With PET-MAD-S 1.6 (machine-learned potential), we obtain for the gallium telluride Ga7Te10 in R32, No. 155 (+2% biaxial strain in the (0001) plane) a volume per atom of 33.4 Å^3/atom. In the lab, unstrained Ga7Te10 (R32) shows a volume of 31.10 Å³/atom (diffraction).
With LDA, we obtain for a two-dimensional (2D) nanosheet of copper bromide CuBr (on the lattice of CuI) an electron affinity χ of 3.44 eV.
With HSE06@PBE, we obtain for a sheet of Sb2Te3 a computed Eg (direct) of 1.154 eV.
With PET-OMAD-S (machine-learned potential), we obtain for GaB3N2As2 in P3m1, No. 156 an elastic constant C44 of 105.5 GPa.
Calculations on the calcium zinc arsenide Ca2ZnAs2 in I4/mmm, No. 139 with GGA-PBEsol yield a formation energy from the elements of -0.79 eV/atom.
Calculations on the bismuth telluride Bi2Te3 in R-3m, No. 166 with PBE0 yield a computed energy gap of 1.06 eV. In experiments on it, the band gap is 0.17 eV (rhombohedral tetradymite).
Calculations on CoPtPdZn intermetallic in Pmm2, No. 25 (+2% biaxial strain in the (100) plane, other dimensions held) with SevenNet-l3i5 (machine-learned potential) yield an E_strain of 9.994 meV/atom and a half-trace of the in-plane stress tensor (compression negative) of 5.362 GPa.
With LDA, we obtain for rock-salt TiN a density of states within about 0.2 eV of the Fermi energy of 0.392 states/eV per atom and a mean Fermi velocity ⟨vF⟩ of 7.465 10⁵ m/s.
With Tersoff (force field), we obtain for Si7C in P-43m a volume per atom of 17.0 Å^3/atom.
Calculations on a two-dimensional (2D) nanosheet of chromium bromide CrBr3 with HSE yield an IP of 7.56 eV.
Calculations on the niobium platinum selenide NbPtSe4 in P2/m, No. 10 (at 6 GPa) with GFN1-xTB (tight binding) (remark: doubtful: it relaxed to a cell whose proportions differ from the given one's by over 8%) yield a density of states within about 0.2 eV of the Fermi energy of 1.044 states/eV per atom.
With r²SCAN, we obtain for the hafnium tantalum carbide HfTa3C4 in C2/m, No. 12 (+2% biaxial strain in the (100) plane, other dimensions held) a computed energy gap of 0.00 eV.